Within PET-OMAD-S+D3(BJ) (machine-learned potential), ordered Mg0.2Cd0.8O (Cm) is found to have an average volume per atom of 15 Å3/atom. Within PET-OMAD-S (machine-learned potential), InN5Sc2Y2 (I4/mmm) ((001) in-plane biaxial strain of -1.6%) is found to have an average volume per atom of 12 Å3/atom. Within r2SCAN, BGaN2 (R3m) (at p = 10 GPa) is found to have an average volume per atom of 8 Å3/atom. L12 Ni3Pt (Pm-3m) was studied in PBE, where its average volume per atom equals 12 Å3/atom. Within rev-vdW-DF2, PtS4W (P-6m2) is found to have an average volume per atom of 19 Å3/atom. zinc blende Si0.5Ge0.5 ((110) in-plane biaxial strain of +2.4%) was studied in GFN1-xTB (tight binding), where its average volume per atom equals 24 Å3/atom. Within GFN1-xTB (tight binding), ordered Ge0.25Si0.75 (P-4m2) ((100) in-plane biaxial strain of -1%) is found to have an average volume per atom of 22 Å3/atom. TaO2 (I41/amd) was studied in PBE, where its average volume per atom equals 12 Å3/atom. When TaO2 (I41/a) is measured, the volume is 11.31 Å³/atom (diffraction). Within PET-OMat-S+D3(BJ) (machine-learned potential), AlIn3NSb3 (R3m) is found to have an average volume per atom of 27 Å3/atom. Ge3Hf3N8 (Pm) was studied in optB88-vdW, where its average volume per atom equals 15 Å3/atom. ordered Sn0.25Ge0.75O2 (C2/m) was studied in rigid-ion Morse (force field), where its average volume per atom equals 10 Å3/atom. Within PBE, Ni4SiTb (Cmmm) ((001) in-plane biaxial strain of +0.5%) is found to have an average volume per atom of 14 Å3/atom. CTaTi (P3m1) was studied in PBEsol, where its average volume per atom equals 13 Å3/atom. Within r2SCAN, MgGeN2 (magnesium germanium nitride) (R3m) is found to have an average volume per atom of 12 Å3/atom. BiSb (bismuth antimonide) (P2/m) was studied in MS2, where its average volume per atom equals 32 Å3/atom. GeMo2Si3Ti2 (Pm) ((001) in-plane biaxial strain of -0.5%) was studied in PET-OMAD-S (machine-learned potential), where its average volume per atom equals 15 Å3/atom. SnO (Pmn21) was studied in rVV10, where its average volume per atom equals 20 Å3/atom. Experimentally, SnO (P4/nmm) has a volume of 17.46 Å³/atom (diffraction). GaSb (gallium antimonide) ((001) in-plane biaxial strain of +2%) was studied in PBE, where its average volume per atom equals 31 Å3/atom. Co6Ge3Si3Zr (P-6m2) (at p = 1.5 GPa) was studied in PET-OMAD-S (machine-learned potential), where its average volume per atom equals 12 Å3/atom. CrCuK4S4 (I222) ((001) in-plane biaxial strain of -1%) was studied in LDA, where its average volume per atom equals 23 Å3/atom. ordered Ga0.6Al0.4P (Imm2) was studied in PBEsol, where its average volume per atom equals 20 Å3/atom. Mo2N3W (P63/mmc) (at p = 5 GPa) was studied in PBEsol, where its average volume per atom equals 10 Å3/atom. NbP (F-43m) was studied in PET-OMAD-S (machine-learned potential), where its average volume per atom equals 21 Å3/atom. Within PBEsol, ordered Zr0.25Ti1.75N (Cm) ((001) in-plane biaxial strain of -1%) is found to have an average volume per atom of 12 Å3/atom.